First-principles data

HSE run on Rb4HIBr2 in P2/m, no. 10 (remark: without LO-TO splitting) finished: highest-frequency Γ mode without LO–TO splitting = 375 1/cm
SCAN+rVV10 run on YNbO4 in Cmmm, no. 65 finished: formation energy = -3.41 eV per atom
GGA-PBEsol run on Rb2NiBr5 in I4mm, no. 107, using the Cs2NiBr5 cell parameters finished: magnetic moment = 0.12 Bohr magnetons per atom
r²SCAN run on Pt5Au in P4/mmm, no. 123, +2.4% equibiaxial strain in (001), other strain components zero finished: theoretical bandgap = 0.00 eV
optPBE-vdW run on Nb2VRh in P4/mmm, no. 123 finished: formation energy = -0.25 eV per atom
HISS run on IrCu2 in P-3m1, no. 164 finished: atomic volume = 12.7 A^3/atom
HSEsol run on RuAl2 in Fddd, +1% biaxial strain in the (100) plane, other dimensions held finished: theoretical bandgap = 0.53 eV [experimental value: unstrained RuAl2 (Fddd): band gap 0.3 eV (polycrystal, 95% dense, Arrhenius fit of resistivity above 500 K)]
PET-OMat-S (machine-learned potential) run on Zn2Hg2SeS2Te in Pm finished: highest Γ-point phonon frequency of the simulation cell = 267.5 1/cm